Simulation summary

r2SCAN meta-GGA predicts that Ba4PI4Br (space group C2/m) (-1.6% biaxial strain in the (100) plane) has a longest distance from I to its first shell of neighbours of 3.630 Å and a strain normal to the (100) plane of 0.623 %.

DFT (PBEsol) predicts that rhombohedral Ga4Al3P3Sb4 (space group R3m, rhombohedral) (strained +6.75% in shear between [0001] and [1-100]) has a lowest optical phonon at the zone centre (negative if imaginary) of 28.04 cm⁻¹.

rev-vdW-DF2 gives tetragonal Rh3Cu (space group P4/mmm, tetragonal) an energy of formation of 0.04 eV per atom.

DFT (PBEsol) gives monoclinic Cu2ZnGa2Se5 (space group Cm, monoclinic) a volume of 21.7 Å³ per atom.

DFT (PBEsol) predicts that tetragonal zinc carbodiimide (ZnCN2) (space group I-4m2, tetragonal) has an elastic constant C13 of 91.95 GPa, an elastic constant C33 of 300.3 GPa, an elastic constant C44 of 8.85 GPa, a Poisson's ratio (Hill average) of 0.398, a longitudinal speed of sound in a polycrystal of 5.837 km/s and a transverse speed of sound in a polycrystal of 2.401 km/s.

r2SCAN meta-GGA predicts that monoclinic ordered In0.5Ga0.5P (space group Cm, monoclinic) has a volume of 22.9 Å³ per atom.

DFT (PBEsol) gives tetragonal CaIrCoSi2 (space group I-4m2, tetragonal) a volume of 15.6 Å³ per atom.

DFT (PBEsol) predicts that trigonal In4N3Sb (space group P3m1, trigonal) has a volume of 19.1 Å³ per atom.

r2SCAN meta-GGA gives monoclinic dimagnesium tricarbide (Mg2C3) (space group C2/m, monoclinic) (+3.6% axial strain in the [001] direction) (remark: without LO-TO splitting) a top optical phonon of 1727 cm⁻¹.

HSE06 hybrid DFT predicts that orthorhombic RuGa2 (space group Fddd, orthorhombic) (pressure: 4.5 GPa) (remark: without LO-TO splitting) has a top optical phonon of 307 cm⁻¹.

DFT (PBEsol) gives rhombohedral YSc2In2N5 (space group R-3m, rhombohedral) (biaxial ε∥ = -1.5%, (0001) plane) a volume of 12.1 Å³ per atom.

DFT (PBEsol) predicts that rhombohedral La2MnSn (space group R3m, rhombohedral) (remark: not the ground state) has a volume of 25.7 Å³ per atom.

DFT-LDA predicts that Ba2LaTaO6 (space group C2/m) (-1% biaxial strain in the (001) plane) has an energy relative to the unstrained cell of 1.892 meV/atom and a mean in-plane stress, positive in tension of -1.805 GPa.

DFT (PBEsol) gives SrO2 (space group Cmcm) (-3% uniaxial strain along [100], other dimensions held) a lowest optical phonon at the zone centre (negative if imaginary) of 95.08 cm⁻¹, a mean electronic relative permittivity of 2.906 and a long-wavelength refractive index (mean over directions) of 1.705.

HSE06 hybrid DFT gives ilmenite-type MgGeO3 (space group R-3) (+0.5% uniaxial strain along [0001]) a calculated band gap of 5.90 eV. When unstrained MgGeO3 (Pbca) is measured, the optical gap is 5.68 eV (polycrystal, 295 K, diffuse reflectance).

DFT (PBEsol) gives orthorhombic VPd (space group Pmma, orthorhombic) a density of states within about 0.2 eV of the Fermi level of 1.222 states/eV per atom, a mean Fermi velocity of 2.817 10⁵ m/s, a Drude plasma energy (mean over directions) of 4.901 eV and a resistivity times mean free path, ρλ (mean over directions) of 7.434 10⁻¹⁶ Ω m².

r2SCAN meta-GGA predicts that orthorhombic AgSn2Te3 (space group Immm, orthorhombic) has a longest distance from Ag to its first shell of neighbours of 3.078 Å.

r²SCAN+rVV10 gives monoclinic ordered CrSe0.25S1.75 (space group Cm, monoclinic) a bulk modulus of 52 GPa.

DFT (PBEsol) predicts that tetragonal La2PdZnAs2O2 (space group P-4m2, tetragonal) (+1.6% axial strain along [100] at fixed cross-section) has a lowest optical phonon at the zone centre (negative if imaginary) of 53.75 cm⁻¹.

Stillinger-Weber (force field) predicts that Cd6S4SeTe (space group P3m1) has an elastic constant C44 of 31.71 GPa, a Poisson's ratio (Hill average) of 0.251, a longitudinal speed of sound in a polycrystal of 4.413 km/s, a transverse speed of sound in a polycrystal of 2.546 km/s and an elastic Debye temperature of 281.7 K.

HSE06 hybrid DFT gives orthorhombic Ti2ZnGa5 (space group Cmmm, orthorhombic) (remark: without LO-TO splitting) a top optical phonon of 277 cm⁻¹.

PET-OMat-S (machine-learned potential) predicts that trigonal In2GaAlP4 (space group P3m1, trigonal) has a volume of 23.6 Å³ per atom.

r²SCAN+SOC predicts that tetragonal Ca5Ag (space group P4/mmm, tetragonal) has a volume of 36.7 Å³ per atom.

DFT-LDA predicts that cubic TaRuAs (space group F-43m, cubic) (remark: doubtful) has a mean electron mass of 0.29 electron masses.

HSE06 hybrid DFT gives monoclinic In2Ge2S7 (space group C2/m, monoclinic) (remark: doubtful: it relaxed to a cell whose proportions differ from the given one's by over 8%) a calculated smallest direct gap of 1.126 eV and a hole mass (harmonic mean over directions) of 0.317 m_e.

optB88-vdW predicts that tetragonal Rh2CuAl3 (space group P4/mmm, tetragonal) has an energy of formation of -0.78 eV per atom.

r2SCAN meta-GGA gives orthorhombic Ga3AlPAs3 (space group Pmm2, orthorhombic) (biaxial ε∥ = +0.5%, (001) plane) a longest distance from Al to its first shell of neighbours of 2.454 Å and a strain normal to the (001) plane of -0.444 %.

DFT (PBEsol) predicts that monoclinic magnesium metaniobate (MgNb2O6) (space group C2/m, monoclinic) has an energy of formation of -2.73 eV per atom. Measurements on MgNb2O6 (Pbcn) find a formation enthalpy of -2576 kJ/mol, or -2.966 eV/atom (powder, DSC heat of reaction of MgO with Nb2O5).

DFT (PBEsol) gives tetragonal TaVIr6Al4 (space group I4/mmm, tetragonal) (+1.2% axial strain in the [001] direction) a lattice constant a of 4.057 Å, a lattice constant c of 20.16 Å, a density of 14.94 g/cm³, a mean distance to the nearest neighbour of 2.606 Å, a shortest distance from Al to its first shell of neighbours of 2.578 Å and a longest distance from Al to its first shell of neighbours of 2.588 Å.

DFT (PBEsol) predicts that rhombohedral RbNaO (space group R-3m, rhombohedral) (remark: doubtful: it relaxed to a cell whose proportions differ from the given one's by over 8%) has a static permittivity of 8.5.

DFT (PBEsol) predicts that orthorhombic BeZr (space group Cmcm, orthorhombic) has a lowest optical phonon at the zone centre (negative if imaginary) of 146.2 cm⁻¹.

DFT (PBEsol) gives orthorhombic Ni5Sn (space group Cmmm, orthorhombic) a density of states within about 0.2 eV of the Fermi level of 1.391 states/eV per atom, a spin polarisation near the Fermi level of -12.08 %, a shear modulus (Hill average) of 73.93 GPa, a Young's modulus (Hill average) of 197.7 GPa, a largest spin moment on one atom of 0.074 μB and a Poisson's ratio (Hill average) of 0.337.